HSE06 hybrid DFT gives ordered Ta<sub>1.5</sub>Nb<sub>1.5</sub>Br<sub>8</sub> in Cm, monoclinic (remark: doubtful: the step to a band edge, which was taken from another method's bands, may not hold here) a computed bandgap energy of 0.16 eV.
GW (G₀W₀@LDA) predicts that ordered Zr<sub>0.5</sub>Ti<sub>0.5</sub>O<sub>2</sub> in P-4m2, tetragonal (external pressure of 6 GPa) has a computed minimum vertical band gap of 3.962 eV. In the lab, Zr0.5Ti0.5O2 (alloy, Pbcn) at ambient pressure shows a band gap of 3.65 eV (diffuse reflectance at room temperature).